Relaxed structures from a DFT study of interstitial Cr in GeO2 (P3121)

They can include metastable forms and reference structures, such as a clean host or a free molecule. Learned potentials proposed many of the starting structures, and made any amorphous part.

A periodic cell (1 Cr, 24 Ge and 48 O atoms, charge -2, atomic moments summing to 1.8 μB), relaxed in r2SCAN with forces of up to 0.19 eV/Å left:
73
Lattice="-4.9875 -8.6387 0 -9.9751 0 0 0 0 -11.3487" pbc="T T T"
O -10.561 -5.33 -11.262
Ge -6.153 -1.864 -11.339
Ge -1.185 -1.925 -11.331
Ge -13.637 -6.434 -11.181
O -1.911 -0.37 -10.955
O -4.341 -4.769 -10.897
Cr -11.318 -6.999 -10.756
O -6.818 -0.337 -10.764
O -8.493 -4.426 -10.519
O -9.068 -7.304 -10.294
O -4.509 -7.459 -9.863
O -11.2 -2.968 -9.924
O -6.205 -2.853 -9.896
Ge -10.113 -4.385 -9.685
Ge -7.934 -8.505 -9.623
Ge -5.276 -4.287 -9.502
Ge -12.993 -8.395 -9.336
O -11.169 -5.801 -8.985
O -8.795 -1.318 -8.951
O -3.873 -1.246 -9.015
O -6.409 -5.463 -8.859
O -6.955 -8.137 -8.19
O -4.185 -3.927 -8.143
O -9.457 -3.978 -8.037
O -11.887 -8.287 -7.865
Ge -6.137 -6.683 -7.641
Ge -8.662 -2.469 -7.636
Ge -3.626 -2.337 -7.642
Ge -11.14 -6.738 -7.48
O -9.45 -6.96 -7.052
O -4.476 -6.96 -7.094
O -6.998 -2.811 -7.116
O -1.982 -2.596 -7.087
O -9.416 -1.807 -6.164
O -4.511 -1.729 -6.237
O -6.916 -6.099 -6.145
O -11.971 -5.949 -6.131
Ge -6.181 -2.026 -5.769
Ge -8.586 -6.317 -5.654
Ge -3.667 -6.279 -5.668
Ge -11.079 -2.043 -5.662
O -6.872 -0.47 -5.355
O -4.323 -4.723 -5.179
O -1.697 -0.455 -5.182
O -9.234 -4.798 -5.053
O -8.807 -7.474 -4.354
O -13.773 -7.366 -4.292
O -11.287 -3.11 -4.27
O -6.337 -3.015 -4.302
Ge -7.705 -0.061 -3.857
Ge -5.329 -4.358 -3.77
Ge -2.714 -0.067 -3.79
Ge -10.293 -4.452 -3.669
O -6.337 -5.707 -3.276
O -3.737 -1.429 -3.348
O -8.815 -1.324 -3.311
O -11.384 -5.701 -3.123
O -11.426 -8.462 -2.687
O -6.672 -8.341 -2.415
O -4.336 -3.964 -2.37
O -9.261 -3.934 -2.318
Ge -3.653 -2.417 -1.895
Ge -8.661 -2.342 -1.882
Ge -11.007 -6.922 -1.804
Ge -6.106 -6.76 -1.844
O -9.17 -6.716 -1.739
O -4.427 -6.966 -1.394
O -1.999 -2.685 -1.365
O -6.996 -2.589 -1.366
O -4.492 -1.63 -0.554
O -9.514 -1.609 -0.529
O -6.913 -6.076 -0.45
Ge -8.689 -5.907 -0.195

A periodic cell (1 Cr, 24 Ge and 48 O atoms, charge -1, atomic moments summing to 2.6 μB), relaxed in r2SCAN with forces of up to 0.36 eV/Å left:
73
Lattice="-4.9875 -8.6387 0 -9.9751 0 0 0 0 -11.3487" pbc="T T T"
O -10.487 -5.309 -11.345
Ge -1.197 -1.928 -11.304
Ge -6.159 -1.849 -11.303
Ge -13.499 -6.42 -11.238
Cr -11.149 -6.985 -10.852
O -4.263 -4.806 -10.874
O -1.866 -0.355 -10.901
O -6.846 -0.309 -10.66
O -8.477 -4.431 -10.486
O -9.04 -7.29 -10.34
O -14.189 -7.517 -9.875
O -11.21 -3.003 -9.916
O -6.168 -2.872 -9.892
Ge -10.117 -4.404 -9.693
Ge -7.944 -8.502 -9.61
Ge -5.237 -4.32 -9.508
Ge -8.071 -0.081 -9.298
O -11.201 -5.851 -9.079
O -3.9 -1.238 -9.02
O -6.364 -5.527 -8.919
O -8.879 -1.568 -8.911
O -6.969 -8.13 -8.178
O -4.185 -3.932 -8.132
O -11.927 -8.276 -8.011
O -9.518 -4.138 -7.988
Ge -6.199 -6.661 -7.6
Ge -3.652 -2.329 -7.64
Ge -11.202 -6.73 -7.54
Ge -8.727 -2.656 -7.514
O -9.54 -7.018 -7.054
O -4.547 -6.967 -7.052
O -7.028 -2.874 -7.084
O -2.006 -2.56 -7.077
O -7.019 -6.032 -6.166
O -12.027 -5.945 -6.201
O -4.553 -1.722 -6.246
O -9.459 -1.875 -6.11
Ge -6.212 -2.031 -5.761
Ge -8.683 -6.306 -5.676
Ge -3.708 -6.245 -5.665
Ge -1.168 -2.02 -5.622
O -6.948 -0.472 -5.425
O -4.334 -4.679 -5.17
O -1.712 -0.409 -5.178
O -9.298 -4.766 -5.092
O -8.84 -7.448 -4.356
O -13.755 -7.314 -4.274
O -6.356 -2.977 -4.268
O -11.342 -3.084 -4.224
Ge -7.7 -0.031 -3.887
Ge -5.331 -4.315 -3.751
Ge -2.712 -0.005 -3.772
Ge -10.298 -4.407 -3.668
O -6.294 -5.701 -3.274
O -3.734 -1.369 -3.331
O -8.826 -1.26 -3.297
O -11.327 -5.713 -3.128
O -11.376 -8.47 -2.754
O -6.639 -8.316 -2.408
O -9.247 -3.888 -2.33
O -4.376 -3.899 -2.328
Ge -10.867 -6.958 -1.878
Ge -3.679 -2.35 -1.878
Ge -8.677 -2.286 -1.881
O -9.04 -6.687 -1.787
Ge -6.038 -6.745 -1.846
O -4.36 -6.981 -1.388
O -2.043 -2.666 -1.322
O -7.018 -2.517 -1.331
O -4.533 -1.523 -0.551
O -9.522 -1.603 -0.494
O -6.819 -6.033 -0.443
Ge -8.59 -5.88 -0.232

A periodic cell (1 Cr, 24 Ge and 48 O atoms, charge -1, net moment 3 μB), relaxed in HSE06 with forces of up to 0.34 eV/Å left:
73
Lattice="-4.9875 -8.6387 0 -9.9751 0 0 0 0 -11.3487" pbc="T T T"
O -10.472 -5.344 -11.322
Ge -1.201 -1.962 -11.303
Ge -6.168 -1.857 -11.308
Ge -13.519 -6.441 -11.229
Cr -11.155 -7.014 -10.858
O -1.864 -0.422 -10.855
O -4.265 -4.851 -10.833
O -6.837 -0.339 -10.637
O -8.449 -4.507 -10.449
O -9.01 -7.335 -10.347
O -11.148 -3.043 -9.955
O -14.152 -7.553 -9.877
O -6.131 -2.895 -9.941
Ge -10.085 -4.444 -9.715
Ge -7.925 -8.516 -9.608
Ge -5.214 -4.31 -9.504
Ge -8.047 -0.087 -9.291
O -11.157 -5.858 -9.068
O -3.875 -1.209 -8.979
O -6.305 -5.492 -8.877
O -8.835 -1.549 -8.882
O -6.978 -8.064 -8.212
O -4.171 -3.88 -8.166
O -11.94 -8.233 -8.026
O -9.515 -4.108 -8.025
Ge -6.224 -6.632 -7.592
Ge -3.668 -2.309 -7.633
Ge -11.21 -6.718 -7.548
Ge -8.743 -2.656 -7.525
O -7.075 -2.876 -7.063
O -9.594 -7.003 -6.998
O -4.609 -6.944 -7.013
O -2.054 -2.525 -7.049
O -12.078 -5.955 -6.257
O -4.606 -1.751 -6.279
O -7.078 -6.036 -6.194
O -9.503 -1.901 -6.149
Ge -6.231 -2.069 -5.768
Ge -8.702 -6.319 -5.66
Ge -3.717 -6.26 -5.674
Ge -1.18 -2.025 -5.634
O -6.964 -0.542 -5.41
O -9.308 -4.809 -5.066
O -4.319 -4.723 -5.138
O -1.7 -0.446 -5.136
O -8.78 -7.455 -4.362
O -13.7 -7.331 -4.315
O -11.327 -3.099 -4.273
O -6.315 -3.015 -4.301
Ge -7.67 -0.028 -3.902
Ge -5.299 -4.315 -3.751
Ge -2.684 0.001 -3.764
Ge -10.297 -4.385 -3.683
O -3.692 -1.331 -3.288
O -8.771 -1.22 -3.263
O -6.245 -5.667 -3.239
O -11.308 -5.66 -3.116
O -11.347 -8.396 -2.821
O -6.639 -8.258 -2.427
O -9.257 -3.828 -2.389
O -4.372 -3.841 -2.359
Ge -10.876 -6.922 -1.906
Ge -8.689 -2.269 -1.891
Ge -3.692 -2.323 -1.872
O -9.071 -6.678 -1.754
Ge -6.046 -6.721 -1.84
O -4.396 -6.957 -1.359
O -2.097 -2.65 -1.283
O -7.064 -2.475 -1.302
O -4.579 -1.53 -0.58
O -6.854 -6.056 -0.462
O -9.569 -1.63 -0.537
Ge -8.603 -5.913 -0.197

A periodic cell (1 Cr, 24 Ge and 48 O atoms, charge -2, net moment 2 μB), relaxed in HSE06 with forces of up to 0.13 eV/Å left:
73
Lattice="-4.9875 -8.6387 0 -9.9751 0 0 0 0 -11.3487" pbc="T T T"
O -10.539 -5.35 -11.254
Ge -1.196 -1.953 -11.33
Ge -6.173 -1.873 -11.333
Ge -13.638 -6.464 -11.179
O -4.334 -4.822 -10.857
O -1.913 -0.429 -10.912
Cr -11.304 -7.016 -10.785
O -6.816 -0.363 -10.742
O -8.482 -4.504 -10.483
O -9.03 -7.34 -10.306
O -11.151 -2.999 -9.959
O -4.461 -7.514 -9.885
O -6.164 -2.885 -9.935
Ge -10.093 -4.408 -9.689
Ge -7.916 -8.513 -9.619
Ge -5.247 -4.289 -9.502
Ge -12.977 -8.424 -9.335
O -11.132 -5.8 -8.979
O -3.844 -1.216 -8.974
O -8.755 -1.323 -8.914
O -6.347 -5.44 -8.823
O -6.959 -8.074 -8.221
O -4.169 -3.88 -8.178
O -9.458 -3.95 -8.064
O -11.906 -8.239 -7.876
Ge -6.17 -6.654 -7.618
Ge -8.681 -2.473 -7.626
Ge -3.639 -2.321 -7.639
Ge -11.156 -6.718 -7.495
O -4.54 -6.937 -7.058
O -7.044 -2.806 -7.091
O -2.025 -2.557 -7.06
O -9.51 -6.951 -7
O -4.557 -1.764 -6.266
O -6.984 -6.106 -6.162
O -12.02 -5.954 -6.183
O -9.464 -1.823 -6.193
Ge -6.196 -2.06 -5.775
Ge -3.676 -6.293 -5.678
Ge -11.097 -2.041 -5.667
Ge -8.619 -6.333 -5.639
O -6.881 -0.535 -5.345
O -4.318 -4.772 -5.146
O -1.694 -0.487 -5.143
O -9.238 -4.838 -5.023
O -8.765 -7.493 -4.367
O -13.721 -7.386 -4.335
O -11.262 -3.122 -4.312
O -6.299 -3.049 -4.335
Ge -7.671 -0.055 -3.873
Ge -5.306 -4.359 -3.769
Ge -2.692 -0.06 -3.779
Ge -10.283 -4.428 -3.677
O -3.699 -1.392 -3.305
O -8.762 -1.281 -3.282
O -6.293 -5.677 -3.244
O -11.349 -5.657 -3.116
O -11.402 -8.392 -2.747
O -6.668 -8.285 -2.438
O -9.268 -3.87 -2.364
O -4.341 -3.907 -2.397
Ge -3.674 -2.392 -1.887
Ge -8.674 -2.314 -1.891
Ge -10.994 -6.888 -1.83
Ge -6.102 -6.738 -1.843
O -9.178 -6.696 -1.724
O -4.453 -6.94 -1.374
O -2.06 -2.67 -1.324
O -7.047 -2.551 -1.331
O -9.565 -1.632 -0.568
O -4.549 -1.64 -0.582
O -6.934 -6.096 -0.475
Ge -8.685 -5.944 -0.18

A periodic cell (1 Cr, 24 Ge and 48 O atoms, charge +6), relaxed in DD-RSH-CAM with forces of up to 0.23 eV/Å left:
73
Lattice="-4.9875 -8.6387 0 -9.9751 0 0 0 0 -11.3487" pbc="T T T"
Ge -3.984 -6.516 -11.283
Cr -10.483 -7.335 -11.025
O -8.455 -4.738 -10.78
O -1.644 -0.658 -10.678
O -6.436 -0.295 -10.654
Ge -7.443 -6.075 -10.505
O -4.048 -4.986 -10.528
O -10.99 -3.374 -10.459
O -8.531 -7.44 -10.18
O -14.007 -7.752 -10.101
O -6.142 -3.109 -10.134
O -10.504 -6.025 -9.784
Ge -9.731 -4.215 -9.762
Ge -2.732 -0.266 -9.454
Ge -5.161 -4.314 -9.414
Ge -7.858 -0.157 -9.429
O -6.417 -5.666 -9.051
O -8.579 -1.641 -9.049
O -3.917 -1.362 -8.939
O -11.872 -8.135 -8.197
O -6.879 -8.226 -8.123
O -9.356 -4.011 -8.127
O -4.483 -3.873 -7.936
Ge -6.368 -6.74 -7.5
Ge -8.766 -2.485 -7.522
Ge -3.837 -2.331 -7.491
O -4.746 -6.674 -7.046
O -2.216 -2.484 -7.009
O -7.199 -2.718 -6.895
Ge -11.483 -7.545 -6.662
O -9.816 -7.189 -6.604
O -9.698 -1.601 -6.402
O -7.317 -6.069 -6.259
O -4.755 -1.568 -6.26
O -12.264 -6.159 -6.07
Ge -6.301 -1.957 -5.67
Ge -1.3 -1.796 -5.735
Ge -8.885 -6.154 -5.613
Ge -3.955 -6.067 -5.631
O -6.968 -0.241 -5.47
O -9.346 -4.582 -5.206
O -1.944 -0.255 -5.213
O -4.481 -4.546 -5.09
O -14.037 -7.238 -4.347
O -11.26 -2.772 -4.319
O -6.345 -2.752 -4.17
O -8.92 -7.142 -3.99
Ge -12.879 -8.411 -3.923
Ge -10.194 -3.997 -3.801
Ge -7.714 -8.555 -3.741
Ge -5.345 -4.072 -3.668
O -8.674 -1.144 -3.35
O -11.013 -5.407 -3.212
O -3.823 -1.073 -3.168
O -6.299 -5.399 -3.098
O -11.525 -8.091 -2.919
Ge -10.331 -6.895 -2.835
O -9.1 -3.667 -2.526
O -6.725 -8.052 -2.446
O -4.324 -3.689 -2.351
Ge -5.864 -6.648 -2.035
Ge -8.488 -2.171 -1.979
Ge -3.578 -2.223 -1.903
O -4.205 -6.88 -1.596
O -1.927 -2.449 -1.543
O -6.878 -2.267 -1.39
O -9.744 -7.126 -1.16
O -9.381 -1.599 -0.62
O -4.347 -1.582 -0.473
O -6.198 -6.324 -0.289
O -12.056 -6.535 -0.25
Ge -10.986 -1.996 -0.18
Ge -5.946 -1.94 -0.019

A periodic cell (1 Cr, 24 Ge and 48 O atoms, charge -1, net moment 3 μB), relaxed in DD-RSH-CAM with forces of up to 0.11 eV/Å left:
73
Lattice="-4.9875 -8.6387 0 -9.9751 0 0 0 0 -11.3487" pbc="T T T"
O -10.411 -5.385 -11.305
Ge -1.207 -1.994 -11.302
Ge -6.183 -1.859 -11.296
Ge -13.531 -6.463 -11.225
Cr -11.117 -7.055 -10.856
O -4.279 -4.912 -10.8
O -1.865 -0.494 -10.804
O -6.822 -0.361 -10.596
O -8.976 -7.382 -10.385
O -8.437 -4.587 -10.41
O -11.082 -3.091 -10.001
O -6.101 -2.921 -9.977
O -14.111 -7.582 -9.897
Ge -10.06 -4.481 -9.713
Ge -7.912 -8.524 -9.607
Ge -5.205 -4.31 -9.506
Ge -8.032 -0.095 -9.281
O -11.095 -5.869 -9.05
O -8.788 -1.543 -8.859
O -3.857 -1.173 -8.941
O -6.27 -5.454 -8.834
O -6.989 -8.001 -8.252
O -4.167 -3.828 -8.214
O -11.956 -8.185 -8.045
O -9.525 -4.084 -8.047
Ge -6.249 -6.608 -7.592
Ge -3.696 -2.29 -7.635
Ge -11.221 -6.702 -7.549
Ge -8.764 -2.66 -7.534
O -4.671 -6.921 -6.978
O -7.13 -2.88 -7.036
O -2.115 -2.475 -7.018
O -9.655 -6.997 -6.932
O -12.141 -5.952 -6.319
O -4.672 -1.787 -6.315
O -7.135 -6.047 -6.232
O -9.555 -1.931 -6.19
Ge -6.263 -2.103 -5.773
Ge -8.718 -6.327 -5.652
Ge -3.735 -6.264 -5.689
Ge -1.197 -2.03 -5.639
O -6.981 -0.601 -5.396
O -4.322 -4.766 -5.102
O -1.693 -0.485 -5.096
O -9.318 -4.846 -5.042
O -8.716 -7.453 -4.372
O -13.647 -7.342 -4.363
O -11.294 -3.115 -4.31
O -6.287 -3.048 -4.333
Ge -7.64 -0.014 -3.923
Ge -7.647 -8.631 -3.756
Ge -10.276 -4.363 -3.689
Ge -5.283 -4.313 -3.746
O -6.197 -5.643 -3.195
O -3.652 -1.29 -3.242
O -8.709 -1.166 -3.226
O -11.258 -5.614 -3.083
O -11.311 -8.316 -2.902
O -6.628 -8.212 -2.45
O -9.254 -3.755 -2.435
O -4.382 -3.776 -2.389
Ge -10.848 -6.903 -1.942
Ge -3.708 -2.295 -1.864
Ge -8.698 -2.232 -1.895
Ge -6.046 -6.712 -1.833
O -9.088 -6.673 -1.738
O -4.426 -6.942 -1.325
O -7.114 -2.424 -1.26
O -2.154 -2.635 -1.24
O -9.623 -1.64 -0.582
O -4.63 -1.542 -0.603
O -6.885 -6.098 -0.483
Ge -8.603 -5.953 -0.186

A periodic cell (1 Cr, 24 Ge and 48 O atoms, charge -2, net moment 2 μB), relaxed in DD-RSH-CAM with forces of up to 0.10 eV/Å left:
73
Lattice="-4.9875 -8.6387 0 -9.9751 0 0 0 0 -11.3487" pbc="T T T"
Ge -1.205 -1.989 -11.324
Ge -6.186 -1.875 -11.32
Ge -13.651 -6.485 -11.188
O -10.469 -5.384 -11.235
O -1.916 -0.502 -10.86
Cr -11.255 -7.047 -10.806
O -4.35 -4.882 -10.827
O -6.798 -0.381 -10.7
O -8.996 -7.383 -10.352
O -8.457 -4.58 -10.432
O -11.088 -3.056 -10.002
O -6.134 -2.91 -9.97
O -4.422 -7.561 -9.932
Ge -10.061 -4.448 -9.686
Ge -7.905 -8.52 -9.62
Ge -5.238 -4.292 -9.505
Ge -12.972 -8.436 -9.311
O -11.061 -5.818 -8.961
O -8.712 -1.322 -8.889
O -3.83 -1.176 -8.934
O -6.301 -5.41 -8.783
O -6.972 -8.008 -8.264
O -4.162 -3.827 -8.229
O -9.468 -3.93 -8.084
O -11.934 -8.209 -7.853
Ge -6.201 -6.628 -7.611
Ge -8.704 -2.481 -7.63
Ge -3.667 -2.3 -7.642
Ge -11.175 -6.713 -7.495
O -7.101 -2.809 -7.065
O -4.605 -6.916 -7.025
O -2.083 -2.501 -7.033
O -9.573 -6.951 -6.934
O -4.62 -1.804 -6.3
O -7.045 -6.116 -6.194
O -12.081 -5.937 -6.248
O -9.516 -1.85 -6.231
Ge -6.226 -2.095 -5.781
Ge -3.692 -6.296 -5.696
Ge -11.118 -2.04 -5.673
Ge -8.644 -6.343 -5.629
O -6.901 -0.599 -5.329
O -4.325 -4.815 -5.113
O -1.692 -0.521 -5.1
O -9.242 -4.872 -4.998
O -8.713 -7.496 -4.374
O -13.664 -7.395 -4.385
O -11.232 -3.136 -4.352
O -6.272 -3.082 -4.366
Ge -7.641 -0.04 -3.892
Ge -5.294 -4.359 -3.768
Ge -2.672 -0.049 -3.764
Ge -10.263 -4.401 -3.688
O -3.658 -1.354 -3.258
O -6.253 -5.655 -3.207
O -8.705 -1.221 -3.239
O -11.287 -5.62 -3.091
O -11.36 -8.314 -2.829
O -6.664 -8.237 -2.455
O -9.27 -3.792 -2.413
O -4.352 -3.847 -2.43
Ge -10.949 -6.876 -1.869
Ge -3.69 -2.369 -1.88
Ge -8.684 -2.273 -1.891
Ge -6.108 -6.724 -1.838
O -9.175 -6.669 -1.714
O -4.484 -6.922 -1.354
O -2.117 -2.663 -1.277
O -7.097 -2.501 -1.288
O -4.6 -1.652 -0.61
O -9.623 -1.644 -0.609
O -6.954 -6.125 -0.491
Ge -8.674 -5.969 -0.166

A periodic cell (1 Cr, 24 Ge and 48 O atoms, charge +6), relaxed in DD-RSH-CAM with forces of up to 0.20 eV/Å left:
73
Lattice="-4.9875 -8.6387 0 -9.9751 0 0 0 0 -11.3487" pbc="T T T"
Ge -8.211 -6.15 -11.307
O -6.473 -6.215 -11.314
Ge -6.052 -1.942 -11.34
Ge -4.891 -6.865 -11.113
O -8.707 -4.506 -11.025
O -1.708 -0.369 -10.779
O -6.81 -0.527 -10.723
O -4.243 -5.337 -10.427
O -11.066 -3.129 -10.207
O -6.278 -3.135 -10.092
O -8.695 -7.147 -10.012
Cr -12.522 -4.513 -10.038
O -14.223 -7.914 -9.918
Ge -9.359 -3.511 -9.823
Ge -7.765 -8.482 -9.495
Ge -7.965 -0.343 -9.498
Ge -5.355 -4.374 -9.428
O -11.755 -5.653 -9.145
O -8.725 -1.938 -9.066
O -3.862 -1.049 -8.973
O -3.844 -3.665 -8.792
O -6.273 -5.357 -8.431
O -6.741 -8.128 -8.167
O -9.383 -4.111 -8.198
O -12.196 -8.583 -7.993
Ge -3.642 -2.21 -7.756
Ge -6.29 -6.71 -7.356
Ge -8.809 -2.721 -7.345
O -2.086 -2.536 -7.165
O -7.191 -2.851 -6.871
Ge -11.451 -7.752 -6.726
O -9.795 -7.354 -6.704
O -4.739 -6.984 -6.676
O -4.703 -1.87 -6.464
O -9.652 -1.724 -6.269
O -7.29 -6.207 -6.067
O -12.152 -6.391 -5.98
Ge -1.33 -1.881 -5.773
Ge -8.927 -6.263 -5.68
Ge -6.207 -2.095 -5.718
Ge -3.803 -6.173 -5.528
O -2.106 -0.396 -5.365
O -9.453 -4.669 -5.349
O -6.784 -0.373 -5.334
O -4.216 -4.584 -5.127
O -11.352 -2.877 -4.371
O -6.2 -2.861 -4.207
O -8.853 -7.181 -4.076
O -13.759 -7.241 -4.015
Ge -10.231 -4.073 -3.893
Ge -7.691 -8.578 -3.834
Ge -12.48 -8.511 -3.708
Ge -5.145 -4.135 -3.72
O -5.908 -5.611 -3.267
O -10.938 -5.498 -3.226
O -8.557 -1.008 -3.075
O -3.813 -0.991 -3.094
O -6.359 -8.253 -2.812
Ge -5.16 -7.054 -2.774
O -11.189 -8.092 -2.697
Ge -10.026 -6.823 -2.677
O -9.096 -3.645 -2.69
O -4.157 -3.707 -2.413
Ge -8.488 -2.277 -1.893
Ge -3.612 -2.188 -1.876
O -1.945 -2.339 -1.492
O -8.918 -6.758 -1.405
O -6.878 -2.501 -1.386
O -4.268 -7.184 -1.323
O -9.401 -1.857 -0.438
O -4.396 -1.78 -0.391
O -12.194 -4.785 -0.31
Ge -1.125 -1.808 -0.12

A periodic cell (24 Ge and 48 O atoms), relaxed in HSE06:
72
Lattice="-4.9875 -8.6387 0 -9.9751 0 0 0 0 -11.3487" pbc="T T T"
Ge -3.625 -6.268 -11.344
Ge -1.142 -1.952 -11.341
O -9.234 -4.721 -10.841
O -4.227 -4.723 -10.83
O -6.78 -0.427 -10.831
O -1.728 -0.405 -10.815
O -13.747 -7.325 -9.968
O -8.715 -7.305 -9.973
O -11.256 -3.023 -9.975
O -6.274 -3.029 -9.993
Ge -10.219 -4.318 -9.463
Ge -5.228 -4.309 -9.465
Ge -7.71 -8.619 -9.448
Ge -7.747 0.001 -9.449
O -11.229 -5.629 -8.94
O -6.231 -5.625 -8.942
O -8.787 -1.279 -8.909
O -3.759 -1.278 -8.941
O -11.724 -8.226 -8.092
O -6.725 -8.216 -8.072
O -9.223 -3.905 -8.095
O -4.247 -3.88 -8.091
Ge -11.096 -6.697 -7.57
Ge -6.106 -6.677 -7.56
Ge -8.622 -2.368 -7.559
Ge -3.626 -2.345 -7.573
O -6.969 -2.582 -7.067
O -1.984 -2.575 -7.059
O -9.46 -6.947 -7.047
O -4.473 -6.913 -7.026
O -11.941 -6.041 -6.195
O -6.975 -6.018 -6.202
O -9.461 -1.758 -6.161
O -4.48 -1.704 -6.196
Ge -13.578 -6.264 -5.663
Ge -8.611 -6.275 -5.682
Ge -1.138 -1.961 -5.665
Ge -6.121 -1.949 -5.684
O -9.248 -4.743 -5.17
O -6.744 -0.419 -5.152
O -4.2 -4.717 -5.145
O -1.73 -0.419 -5.132
O -13.72 -7.325 -4.289
O -8.736 -7.33 -4.303
O -11.278 -3.046 -4.312
O -6.261 -3.032 -4.327
Ge -7.723 -8.636 -3.773
Ge -10.236 -4.337 -3.795
Ge -5.222 -4.317 -3.793
Ge -7.724 -0.002 -3.775
O -11.245 -5.644 -3.263
O -6.226 -5.644 -3.296
O -8.764 -1.292 -3.257
O -3.769 -1.295 -3.261
O -11.709 -8.242 -2.406
O -6.748 -8.218 -2.392
O -9.238 -3.906 -2.432
O -4.269 -3.89 -2.398
Ge -11.102 -6.701 -1.885
Ge -6.112 -6.678 -1.9
Ge -8.627 -2.373 -1.898
Ge -3.644 -2.355 -1.884
O -9.464 -6.926 -1.365
O -4.479 -6.919 -1.366
O -6.985 -2.605 -1.386
O -2.005 -2.589 -1.364
O -11.958 -6.048 -0.516
O -6.972 -5.995 -0.547
O -9.476 -1.74 -0.516
O -4.502 -1.704 -0.516
Ge -8.601 -6.255 -0.008
Ge -6.144 -1.954 -0.01

A periodic cell (24 Ge and 48 O atoms), relaxed in DD-RSH-CAM with forces of up to 0.13 eV/Å left:
72
Lattice="-4.9875 -8.6387 0 -9.9751 0 0 0 0 -11.3487" pbc="T T T"
Ge -3.63 -6.279 -11.34
Ge -1.149 -1.967 -11.343
O -9.232 -4.769 -10.807
O -4.224 -4.768 -10.794
O -6.77 -0.474 -10.793
O -1.73 -0.457 -10.78
O -13.695 -7.343 -9.995
O -8.672 -7.332 -10.006
O -11.22 -3.052 -10.013
O -6.232 -3.055 -10.025
Ge -10.203 -4.318 -9.464
Ge -5.21 -4.31 -9.463
Ge -12.711 -8.632 -9.447
Ge -7.689 -8.619 -9.447
O -11.188 -5.603 -8.909
O -6.191 -5.602 -8.912
O -8.741 -1.248 -8.882
O -3.719 -1.248 -8.902
O -11.715 -8.178 -8.12
O -6.727 -8.168 -8.101
O -9.229 -3.846 -8.128
O -4.252 -3.829 -8.121
Ge -11.105 -6.675 -7.57
Ge -6.116 -6.66 -7.561
Ge -8.635 -2.342 -7.562
Ge -3.641 -2.328 -7.569
O -9.5 -6.911 -7.018
O -4.516 -6.89 -6.994
O -7.021 -2.557 -7.027
O -2.033 -2.554 -7.021
O -11.988 -6.06 -6.229
O -7.015 -6.037 -6.235
O -9.513 -1.766 -6.202
O -4.529 -1.725 -6.227
Ge -13.592 -6.278 -5.666
Ge -8.618 -6.284 -5.683
Ge -6.135 -1.962 -5.681
Ge -1.152 -1.974 -5.665
O -9.24 -4.785 -5.135
O -4.204 -4.765 -5.115
O -6.741 -0.464 -5.11
O -1.739 -0.467 -5.099
O -6.219 -3.054 -4.357
O -13.68 -7.346 -4.322
O -8.696 -7.35 -4.338
O -11.231 -3.066 -4.343
Ge -12.695 -8.635 -3.77
Ge -7.707 -8.629 -3.772
Ge -10.21 -4.328 -3.792
Ge -5.203 -4.312 -3.791
O -6.185 -5.609 -3.254
O -11.196 -5.611 -3.229
O -8.726 -1.259 -3.219
O -3.732 -1.258 -3.222
O -9.232 -3.852 -2.462
O -11.715 -8.185 -2.431
O -6.742 -8.163 -2.428
O -4.261 -3.837 -2.435
Ge -11.111 -6.677 -1.883
Ge -6.122 -6.657 -1.894
Ge -8.635 -2.351 -1.895
Ge -3.651 -2.333 -1.884
O -7.023 -2.572 -1.356
O -9.507 -6.905 -1.327
O -4.523 -6.894 -1.326
O -2.043 -2.557 -1.337
O -7.018 -6.018 -0.573
O -12.001 -6.06 -0.549
O -9.515 -1.76 -0.544
O -4.543 -1.73 -0.546
Ge -8.612 -6.268 -0.005
Ge -6.152 -1.97 -0.005

A periodic cell (1 Cr, 24 Ge and 48 O atoms, charge +6), relaxed in HSE06 with forces of up to 0.14 eV/Å left:
73
Lattice="-4.9875 -8.6387 0 -9.9751 0 0 0 0 -11.3487" pbc="T T T"
Ge -3.981 -6.469 -11.292
Cr -10.556 -7.248 -11.019
O -8.506 -4.696 -10.824
O -1.63 -0.584 -10.719
O -6.457 -0.246 -10.681
O -4.015 -4.897 -10.572
Ge -7.475 -6.047 -10.523
O -11.079 -3.341 -10.392
O -8.556 -7.42 -10.154
O -14.035 -7.689 -10.066
O -6.184 -3.073 -10.092
O -10.613 -6.047 -9.857
Ge -9.791 -4.223 -9.751
Ge -2.746 -0.267 -9.464
Ge -5.156 -4.292 -9.409
Ge -7.895 -0.151 -9.421
O -6.423 -5.655 -9.055
O -8.64 -1.657 -9.076
O -3.925 -1.408 -8.968
O -11.843 -8.185 -8.19
O -6.876 -8.275 -8.086
O -9.374 -4.071 -8.093
O -4.453 -3.922 -7.897
Ge -6.349 -6.76 -7.497
Ge -8.753 -2.515 -7.522
Ge -3.8 -2.351 -7.48
O -4.691 -6.718 -7.079
O -2.144 -2.52 -7.047
O -7.141 -2.754 -6.947
Ge -11.455 -7.529 -6.664
O -9.76 -7.181 -6.663
O -9.626 -1.584 -6.357
O -7.251 -6.025 -6.222
O -4.696 -1.557 -6.221
O -12.212 -6.108 -6.062
Ge -6.281 -1.966 -5.678
Ge -1.27 -1.789 -5.74
Ge -8.861 -6.125 -5.622
Ge -3.935 -6.052 -5.645
O -6.953 -0.234 -5.455
O -9.351 -4.538 -5.218
O -1.926 -0.219 -5.248
O -4.46 -4.501 -5.12
O -14.068 -7.224 -4.329
O -11.305 -2.754 -4.288
O -6.391 -2.757 -4.154
O -8.921 -7.14 -3.987
Ge -12.904 -8.42 -3.9
Ge -10.221 -3.996 -3.779
Ge -7.719 -8.584 -3.75
Ge -5.359 -4.088 -3.673
O -8.737 -1.169 -3.35
O -11.094 -5.419 -3.214
O -6.349 -5.438 -3.157
O -3.855 -1.123 -3.205
O -11.549 -8.135 -2.84
Ge -10.358 -6.903 -2.827
O -9.11 -3.729 -2.473
O -6.722 -8.127 -2.413
O -4.323 -3.76 -2.32
Ge -5.871 -6.675 -2.066
Ge -8.477 -2.202 -1.961
Ge -3.559 -2.263 -1.908
O -4.182 -6.889 -1.619
O -1.879 -2.486 -1.574
O -6.828 -2.299 -1.426
O -9.725 -7.114 -1.125
O -9.337 -1.598 -0.567
O -4.297 -1.59 -0.449
O -12.031 -6.469 -0.297
O -6.202 -6.277 -0.316
Ge -10.98 -1.98 -0.171
Ge -5.928 -1.926 -0.017
